DFT results

Zn2SSe [P3m1] (+3% biaxial strain in the (11-20) plane, other dimensions held) was studied in HSE06@PBE, where its computed direct gap E_g,dir equals 2.093 eV.
Within DFT-r2SCAN, W3Ti2Si4 [C2/m] is found to have a density of states within about 0.2 eV of the Fermi energy of 0.503 states/eV per atom.
Fe (elemental iron) [Fm-3m] was studied in DFT-PBEsol, where its density of states within about 0.2 eV of the Fermi energy equals 1.636 states/eV per atom, its avg. Fermi velocity v_F equals 3.779 10⁵ m/s, its spin polarisation near the Fermi level equals -8.25 %, its Hill-averaged shear modulus G_H equals 188.6 GPa, its E_Hill equals 467.8 GPa and its elastic constant C11 equals 454.3 GPa. In the lab, Fe (Im-3m) shows a shear modulus of 82 GPa (polycrystal, electrolytic) and a Young's modulus of 207 GPa (annealed).
antifluorite dimagnesium germanide [Fm-3m] (on the lattice of Mg2Si) was studied in DFT (LDA), where its aggregate compressional wave velocity V_P equals 6.099 km s⁻¹, its polycrystalline shear wave velocity equals 3.789 km s⁻¹ and its Debye temperature from elastic constants equals 454.8 K. When unstrained Mg2Ge (Fm-3m) is measured, the Debye temperature is 363 K.
Au (gold) [Fm-3m] was studied in DFT-PBE, where its atomic volume equals 18 Å3/atom. In experiments on Au (Fm-3m), the volume is 16.96 Å³/atom (diffraction).
Within PBE+U, orthorhombic yttrium nickelate perovskite is found to have a lattice constant a of 5.603 Å, a lattice constant b of 7.488 Å and a c lattice constant of 5.222 Å.
Within PW91, Fe4CoPd [Pm] is found to have a density of states within about 0.2 eV of the Fermi energy of 0.858 states/eV per atom, a spin polarisation near the Fermi level of -32.12 % and a max. atomic spin moment m_s of 2.673 Bohr magnetons.
Within PBE+D3(BJ), AlAsS2Se2 [P-4] (-2% uniaxial strain along [110]) is found to have an atomic volume of 26 Å3/atom.
AlBP2 [P3m1] (-1% biaxial strain in the (0001) plane) was studied in DFT-r2SCAN, where its computed electronic band gap equals 0.7 eV.
Within SevenNet-l3i5 (machine-learned potential), TaNb5As2P4 [Imm2] (-0.5% biaxial strain in the (001) plane) is found to have a strain energy per atom of 0.886 meV per atom and a mean biaxial stress (tension positive) of -1.694 GPa.
Within DFT-r2SCAN, perovskite potassium trifluorozincate (-1.5% uniaxial strain along [001]) is found to have an average electron effective mass of 0.46 m_e.
Within DFT-PBEsol, CsGeBrI2 [P4/mmm] (on the lattice of CsGeClI2) is found to have a Hill-averaged shear modulus G_H of 15.18 GPa, an E_Hill of 38.59 GPa, an elastic constant C11 of 55.88 GPa, an elastic constant C12 of 5.35 GPa, an elastic constant C13 of 13.20 GPa and an elastic constant C33 of 85.44 GPa.
face-centered tetragonal indium metal was studied in WC, where its B_0 equals 43 GPa. When it is measured, the bulk modulus is 41 GPa (298 K).
Within DFT-r2SCAN, Au2BiInO4 [P-3m1] is found to have a directionally averaged hole effective mass (harmonic mean) of 1.590 m_e.
VNiP [F-43m] (+1.2% shear strain between [001] and [110]) was studied in SevenNet-l3i5 (machine-learned potential), where its strain energy per atom equals -0.069 meV per atom and its shear stress equals -0.125 GPa.
forsterite (dimagnesium silicate) [Pnma] (+0.8% uniaxial strain along [100]) was studied in DFT-PBEsol, where its average electron effective mass equals 0.41 m_e.